Compound  Space group  System  lab value  Functional  Remark  Computed band gap [eV]
TiMoN  I41md  under uniaxial strain of +2% in the [110] direction  -  LDA  -  0.0
ScGa2BN4  R3m  -  -  CAM-B3LYP  -  6.9
Cs2HfI3Cl3  Fmm2  -  -  DSH  -  4.8
CoNiRu6  Cmmm  on the lattice of CoNiCu6  -  HSE06  -  0.0
phosphorus trifluoride  Ama2  8 GPa  -  HSE06+D3  -  7.2
Sn3Si7  Cm  -  -  HSE06  -  0.8
C7H9NO2S  P1  -  -  TASK  -  4.9
LiTaO3  R-3c  +2.25% shear strain between [0001] and [1-100]  unstrained LiTaO3 (R3c): band gap = 4.8 eV  HSE06  -  4.8
antimony selenobromide  P3m1  -  SbSeBr (SbSI type, Pnma): band gap = 1.84 eV  LDA  -  0.7
Sr3SnTe4  Pmm2  uniaxial strain ∥ [001]: +2%, transverse dimensions constant  -  PBEsol  -  0.9
PbCd2ZnSe4  Cm  -  -  HSE06  -  1.0
ScGe2SbTe5  P3m1  under biaxial strain of +1% in the (0001) plane  -  HSE06  -  0.6
C2H7N3S2  P-1  at 3 GPa  -  HSE06+D3(BJ)  doubtful: the cell may not be fully relaxed  2.3
SrNiSO6  P312  under biaxial strain of +1% in the (0001) plane  -  HSE06  -  2.9
CTe2  P42/mnm  -  -  DD-r2SCANH  -  2.5
WP  I41md  -  WP (Pnma): band gap = 0 eV (a metal, no gap)  r2SCAN+SOC  -  0.0